First-principles data

* HgZnPI (Pmm2), -2% biaxial strain in the (001) plane: DFT (LDA) electron band mass 0.15 mₑ
* orthorhombic PtSi (Pnma, No. 62): CHGNet 0.3.0 (machine-learned potential) volume per atom 15.6 A^3/atom; vs measured: volume = 14.95 Å³/atom (diffraction)
* GeO₄Ti (P2₁, No. 4): DFT-PBE (remark: doubtful: it includes the strain energy of another functional's geometry) formation enthalpy -2.23 eV per atom
* Ag₂Cu₃NiSn₂ (Pm, No. 6): PET-OMat-S (machine-learned potential) (remark: without LO-TO splitting) highest-frequency Γ mode without LO–TO splitting 190 cm⁻¹
* AuGaSe₂ (P3̄m1, No. 164): PET-OMat-S (machine-learned potential) formation enthalpy -0.09 eV per atom
* AlGaO₃ (R3, No. 146): DFT-PBEsol (remark: doubtful: it includes the strain energy of another functional's geometry) formation enthalpy -2.48 eV per atom
* FeGe₂ (Fmmm, No. 69), at 10 gigapascals: DFT-PBE net magnetization 0.00 μB/atom
* SnSi3O8 (C2/m): WC m_h* (harmonic average over directions) 1.306 mₑ
* ordered In₀.₅Ga₀.₅P (Pmn2₁, No. 31), +1% [100] uniaxial strain: HSE06@PBE calculated lowest direct bandgap 1.854 eV; vs measured: unstrained In0.5Ga0.5P (alloy, F-43m): band gap = 1.9 eV (295 K)
* hexagonal BaO₃Ti, -1% [11̄00] uniaxial strain: DFT-PBE ΔE vs. the undeformed cell 0.938 meV atom⁻¹, σ_uniaxial (tensile > 0) -2.183 GPa
* BiInLaRh₂ (I4mm, No. 107): PET-OMat-S (machine-learned potential) formation enthalpy -0.44 eV per atom
* ordered Si₀.₅Sn₀.₅ (P6₃mc, No. 186), +1% [11̄00] uniaxial strain: DFT-PBE volume per atom 28.3 A^3/atom